{"formula": "zinc-blende InP", "sg": "#216", "case": "[001] axis strained uniaxially by +1.5%", "xc": "PBEsol on HSE06 bands with spin–orbit coupling", "one-third of the trace of the electron mobility tensor at 300 K [cm2/V·s]": 3797, "longitudinal electron mobility (parallel to stress, 300 K) [cm2/V·s]": 3745, "mean electron mobility transverse to the applied stress at 300 K [cm2/V·s]": 3823, "directionally averaged hole mobility at 300 K [cm2/V·s]": 210.3, "300 K mobility of holes in the loading direction [cm2/V·s]": 181.1, "μp (⊥ stress, avg., 300 K) [cm2/V·s]": 224.9, "experiment": "unstrained InP (F-43m): hole mobility 150 cm²/(V s) (295 K); unstrained InP (sphalerite, F-43m): electron mobility 4600 cm²/(V s) (298 K)"}
{"formula": "zinc-blende AlP", "sg": "F-43m", "xc": "GW (G0W0 from PBE)", "calculated E_gap [eV]": 2.3, "experiment": "band gap 2.45 eV (300 K, indirect absorption edge)"}
{"formula": "ordered Hf0.5Ti0.5O2", "sg": "#141", "xc": "DFT (PBEsol)", "volumetric mass density [g/cm³]": 6.713, "average distance from each atom to its closest neighbor [Å]": 1.845, "a-axis length [Å]": 6.737, "unit-cell edge length c [Å]": 6.330, "average Ti-site bond length (4 nearest neighbors) [Å]": 1.796, "experiment": "Hf0.5Ti0.5O2 (Pbcn): density 7.21 g/cm³"}
{"formula": "2H-SnS2", "sg": "P-3m1", "xc": "PBE+D3", "electron band mass [m0]": 0.43}
{"formula": "InAlP2", "sg": "P3m1", "case": "-0.8% biaxial strain in the (0001) plane", "xc": "PBE+SOC", "hole conductivity effective mass (directional harmonic mean) [m0]": 0.341}
{"formula": "ZrCoAs", "sg": "#216", "xc": "PET-OMat-S (machine-learned potential)", "mean atomic volume [A^3/atom]": 17}
{"formula": "B2 MgAg", "sg": "#221", "xc": "optB86b-vdW", "DOS within ~0.2 eV of EF [states/eV per atom]": 0.282, "Fermi-surface average of vF [10⁵ m/s]": 12.71, "direction-averaged ωp [eV]": 8.491, "⟨ρλ⟩ (orientational average) [10⁻¹⁶ Ω m²]": 9.160}
{"formula": "rhombohedral BaTiO3", "sg": "#160", "case": "[0001] axis strained uniaxially by +3%", "xc": "DFT (PBEsol)", "remark": "doubtful", "electron band mass [m0]": 1.19, "experiment": "BaTiO3 (P4mm): electron mass 6.5 m_e (n-type)"}
{"formula": "purple plague (AuAl2)", "sg": "Fm-3m", "case": "+2% biaxial strain in the (001) plane, other dimensions held", "xc": "DFT (PBEsol)", "DOS within ~0.2 eV of EF [states/eV per atom]": 0.309, "Fermi-surface average of vF [10⁵ m/s]": 10.76, "direction-averaged ωp [eV]": 7.527, "unscreened plasma energy in the basal plane [eV]": 7.596, "ωp ∥ c [eV]": 7.385, "⟨ρλ⟩ (orientational average) [10⁻¹⁶ Ω m²]": 10.36}
{"formula": "GaAl2NSb2", "sg": "#8", "xc": "DFT (PBEsol)", "bulk elastic modulus [GPa]": 74}
{"formula": "rutile GeO2", "case": "under 4 GPa", "xc": "PET-OMAD-S (machine-learned potential)", "mean atomic volume [A^3/atom]": 9, "experiment": "GeO2 (P42/mnm) at ambient pressure: volume 9.26 Å³/atom (diffraction)"}
{"formula": "full-Heusler HfNi2Sn", "xc": "PET-OMAD-S (machine-learned potential)", "remark": "without LO-TO splitting", "highest Γ-point phonon frequency [cm⁻¹]": 173}